* PtSSe5Sn2 (Cm): PBE+D3(BJ) (remark: doubtful) average high-frequency dielectric constant 14.27, isotropically averaged refractive index n(λ → ∞) 3.777
* chalcopyrite CaGeN2: DFT-PBEsol average high-frequency dielectric constant 5.659
* rhombohedral BaTiO3 (R3m): DFT-PBEsol average high-frequency dielectric constant 6.101, isotropically averaged refractive index n(λ → ∞) 2.470, optical anisotropy Δn (ne − no) -0.084; vs measured: BaTiO3 (P4mm): electronic permittivity = 5.4; BaTiO3 (perovskite): refractive index = 2.4 (optical); BaTiO3 (tetragonal, P4mm): size of the birefringence = 0.055 (single crystal, 298 K, negative, n_c - n_a = -0.055)
* Hf2MgO6Zn (R3): DFT-PBE average high-frequency dielectric constant 4.374, isotropically averaged refractive index n(λ → ∞) 2.091, optical anisotropy Δn (ne − no) -0.023
* Br2MgNa4Te2 (I4/mmm): DFT (LDA) (remark: doubtful) average high-frequency dielectric constant 5.022
* Al2Ga3InN6 (P31m): DFT-PBEsol average high-frequency dielectric constant 5.725, isotropically averaged refractive index n(λ → ∞) 2.393, optical anisotropy Δn (ne − no) 0.029
* Be2ZnCdO4 (Pm): DFT-PBEsol average high-frequency dielectric constant 4.409
* CdHgZn2S4 (Cm): DFT-PBEsol (remark: doubtful) average high-frequency dielectric constant 7.128, isotropically averaged refractive index n(λ → ∞) 2.670
* Mg2N4SiSn (Pc): DFT-PBEsol average high-frequency dielectric constant 5.189, isotropically averaged refractive index n(λ → ∞) 2.278
* Sn2GeSi3N8 (R3m): DFT-PBEsol average high-frequency dielectric constant 6.636, isotropically averaged refractive index n(λ → ∞) 2.576
* Cl12CsPt2Rb3 (P-4m2): DFT-PBE average high-frequency dielectric constant 3.001, isotropically averaged refractive index n(λ → ∞) 1.732
* Cd2IP3 (C2/c): DFT-PBEsol average high-frequency dielectric constant 11.07, isotropically averaged refractive index n(λ → ∞) 3.328
* Al5As3PSb (R3m): DFT-PBE (remark: doubtful) average high-frequency dielectric constant 9.966, isotropically averaged refractive index n(λ → ∞) 3.157
* Al2N6ScY3 (C2): DFT-PBE average high-frequency dielectric constant 8.993
* AlGa3N4 (Amm2): DFT-PBEsol average high-frequency dielectric constant 5.518, isotropically averaged refractive index n(λ → ∞) 2.349
* rocksalt BaTe: DFT-PBEsol average high-frequency dielectric constant 6.267, isotropically averaged refractive index n(λ → ∞) 2.503, optical anisotropy Δn (ne − no) 0.000; vs measured: electronic permittivity = 5.66 (rock-salt), refractive index = 2.44 (at 589 nm)
* Al2MgS4 (Fd-3m): DFT-PBEsol average high-frequency dielectric constant 5.676, isotropically averaged refractive index n(λ → ∞) 2.382, optical anisotropy Δn (ne − no) 0.000
* Ag4CGeS6 (Cm): DFT-PBE (remark: doubtful) average high-frequency dielectric constant 6.916, isotropically averaged refractive index n(λ → ∞) 2.630
* O3SSr (P2_1/m): DFT-PBE average high-frequency dielectric constant 3.068, isotropically averaged refractive index n(λ → ∞) 1.752
* Ga3O6Sc (R3): DFT-PBE average high-frequency dielectric constant 4.591, isotropically averaged refractive index n(λ → ∞) 2.143, optical anisotropy Δn (ne − no) -0.047
* chalcopyrite ZnGeP2 (I-42d): DFT-PBE (remark: doubtful) average high-frequency dielectric constant 12.19, isotropically averaged refractive index n(λ → ∞) 3.492; vs measured: electronic permittivity = 10.07 (chalcopyrite), refractive index = 3.14 (at 2300 nm)
* rocksalt AlN: DFT-PBE average high-frequency dielectric constant 5.131; vs measured: AlN (P63mc): electronic permittivity = 4.6
* BrCl3Mg2 (P-6m2): PBE+D3(BJ) average high-frequency dielectric constant 2.822, isotropically averaged refractive index n(λ → ∞) 1.680, optical anisotropy Δn (ne − no) 0.089
* KCl (Pm-3m): DFT (LDA) average high-frequency dielectric constant 2.840, isotropically averaged refractive index n(λ → ∞) 1.685, optical anisotropy Δn (ne − no) 0.000; vs measured: KCl (Fm-3m): electronic permittivity = 2.2; KCl (sylvite): refractive index = 1.49 (infrared window)